Calculated properties

[PBEsol] Sn₃C₂Ge (Cm): crystallographic density D_x = 6.460 g/cc, mean nearest-neighbor separation = 2.269 Å, unit-cell parameter a = 16.51 Å, unit-cell edge length b = 3.727 Å, unit-cell edge length c = 7.760 Å, cell angle beta (conventional cell) = 102.8 degrees
[r²SCAN] silicon(IV) oxide (SiO₂) (Cmcm), ε_biax = -0.5% in the (100) plane: mean atomic volume = 18.7 Å³/atom [observed: unstrained SiO2 (P3221): volume 12.56 Å³/atom (298 K, diffraction)]
[PBE] Zn₂Pb (Fd-3m): mean atomic volume = 21.1 Å³/atom
[MACE-MPA-0 (machine-learned potential)] MnCoAsCl (P3m1), at 4 GPa: mean atomic volume = 16.7 Å³/atom
[MACE-MPA-0 (machine-learned potential)] HfZrTiSe₆ (P3m1): C44 = 20.67 GPa, Poisson's ratio (Voigt–Reuss–Hill average) = 0.299, polycrystalline longitudinal sound velocity = 4.491 km/s, shear sound speed (polycrystalline) = 2.406 km/s, Debye temperature from elastic constants = 288.3 K
[PBE] Ti3Zn (Pm-3m): mean atomic volume = 16.3 Å³/atom
[PET-OMat-S (machine-learned potential)] CdZnTe2 (P3m1): mean atomic volume = 32.9 Å³/atom
[MACE-MPA-0 (machine-learned potential)] Hf2SnGeO8 (Cmmm), -0.5% biaxial strain in the (001) plane: mean atomic volume = 11.8 Å³/atom
[PW91] TaNbO5 (I4mm): mean atomic volume = 19.2 Å³/atom
[PBEsol] Sb₃N₅ (Cmcm), uniaxial [001] strain of +1.2%: mean atomic volume = 13.8 Å³/atom
[RPBE] FeCrSi₂ (P2₁): net spin moment = 0.27 μ_B/atom
[PBEsol] Fe₉CoPtPd (Pm), uniaxial [001] strain of +0.8%: electronic density of states near the Fermi level (within about 0.4 eV) = 0.845 states/eV per atom, spin polarization near the Fermi level = -41.73 %, max. atomic spin moment m_s = 2.747 μ_B, strain energy = 0.302 meV/atom, uniaxial stress (tension positive) = 1.075 GPa
[PBE] vanadium(IV) telluride (VTe₂), 2D form: net spin moment = 0.29 μ_B/atom
[PBE] rock-salt hafnium(III) nitride, uniaxial [001] strain of -2%: mean atomic volume = 11.5 Å³/atom [observed: unstrained HfN (Fm-3m): volume 11.53 Å³/atom (diffraction)]
[PBEsol] Cd₂SeTe (R-3m), ε_biax = +2.4% in the (0001) plane: unit-cell parameter a = 4.188 Å, unit-cell edge length c = 19.91 Å, crystallographic density D_x = 7.107 g/cc, mean nearest-neighbor separation = 2.902 Å, minimum distance from Te to its nearest neighbors = 2.997 Å, longest center-to-vertex distance in the Te coordination polyhedron = 2.997 Å
[r²SCAN] CdZn2SeTe2 (Cm), -2.4% biaxial strain in the (010) plane: m_e* = 0.11 mₑ
[LDA] WReTe4 (P-6m2): net spin moment = 0.03 μ_B/atom
[AM05] CuSe (Fm-3m): electronic density of states near the Fermi level (within about 0.2 eV) = 0.491 states/eV per atom, Fermi-surface average of v_F = 8.576 10⁵ m/s
[vdW-DF-cx] KLaNbRuO₆ (F-43m), uniaxial [111] strain of +3%: theoretical E_g = 0.00 eV
[PBEsol] Li₂Mn₃GaO₈ (R-3m), at 12 GPa: theoretical E_g = 0.00 eV
[LDA] LiBe₂Ge₂ (P4/nmm) (remark: doubtful): electronic density of states near the Fermi level (within about 0.2 eV) = 0.202 states/eV per atom
[PBE] HfZrGe₂Se₈ (P2): m_e* = 0.27 mₑ
[PBEsol] In₂AgCuCl₈ (P-4): crystallographic density D_x = 3.385 g/cc, mean nearest-neighbor separation = 2.352 Å, unit-cell parameter a = 5.538 Å, unit-cell edge length c = 10.95 Å, average nearest-neighbor distance at the 4-coordinate In site = 2.383 Å
[PBE] AlGa₂BN₄ (Pm): crystallographic density D_x = 4.887 g/cc, mean nearest-neighbor separation = 1.755 Å, unit-cell parameter a = 4.933 Å, unit-cell edge length b = 3.038 Å, unit-cell edge length c = 5.290 Å, cell angle beta (conventional cell) = 90.18 degrees
[PBEsol] InAgO (Cmme): electronic density of states near the Fermi level (within about 0.4 eV) = 0.134 states/eV per atom, highest phonon frequency at q = 0 for the cell used in the calculation = 457.2 cm⁻¹
[HSE06] Ga₃PAsSb (Imm2): theoretical E_g = 1.18 eV
[LDA] BaSrZr2O6 (Amm2), started as Cm: theoretical direct gap E_g,dir = 3.431 eV
[PBEsol] CsKCl2 (R-3m), +1% biaxial strain in the (0001) plane, other dimensions held: strain energy = 0.530 meV/atom, mean in-plane normal stress in the tension-positive convention = 0.332 GPa
[HSEsol] Sn₄S₅Se₃, 2D form, uniaxial strain ε_yy = -0.5%, y in-plane and ⊥ shortest lattice vector (remark: doubtful): ionisation energy = 6.64 eV
[PBEsol] Li₃Pb (Fm-3m): C44 = 33.90 GPa, Poisson's ratio (Voigt–Reuss–Hill average) = 0.228
[PET-MAD-S 1.6 (machine-learned potential)] WVC2 (Pmm2): formation energy = -0.30 eV/atom
[rSCAN] Ga2NAs (R3m): electronic density of states near the Fermi level (within about 0.2 eV) = 0.122 states/eV per atom